Calculations on Mg<sub>2</sub>ZnO<sub>3</sub> [P3m1, no. 156] (at 6 GPa) with N12-SX yield a calculated band gap E<sub>g</sub> of 4.02 eV.
Calculations on NbOClBr<sub>2</sub> [C2, no. 5] (uniaxial [100] strain of -2.4%) with r2SCAN+D3(BJ)-ATM yield a strain energy of 1.033 meV per atom and a uniaxial stress (+ tensile, − compressive) of -0.568 GPa.
Calculations on zinc-blende gallium(III) antimonide [F-43m, no. 216] (at 4.5 GPa) with r²SCAN yield a Tr(κ<sub>L</sub>)/3 at 300 K of 42.03 W/m-K and an isotopically pure lattice thermal conductivity κ<sub>pure</sub> at 300 K, averaged over x, y and z of 43.56 W/m-K. In experiments on GaSb (F-43m) at ambient pressure, the thermal conductivity is 40 W/(m K) (300 K).
Calculations on Hf<sub>2</sub>NbRh<sub>6</sub>Zn<sub>3</sub> [Immm, no. 71] with HSE yield an E<sub>f</sub> of -0.93 eV per atom.
With GGA-PBEsol, we obtain for Zn5S2Se3 [Imm2] a static dielectric constant ε<sub>0</sub> of 9.8.
With GGA-PBEsol, we obtain for Hf<sub>3</sub>TaN [Pm-3m, no. 221] (remark: without LO-TO splitting) a highest-frequency Γ mode without LO–TO splitting of 543 cm⁻¹.
Calculations on ZrGeO4 [Cmmm] (+0.8% biaxial strain in the (010) plane) with AM05 yield a strain energy of 2.621 meV per atom and an average in-plane stress (σ<sub>xx</sub> + σ<sub>yy</sub>)/2 (tensile > 0) of 4.920 GPa.
With PET-MAD-S 1.6 (machine-learned potential), we obtain for NaLiCa<sub>2</sub>AsP [Pm, no. 6] an average volume per atom of 25.2 A^3/atom.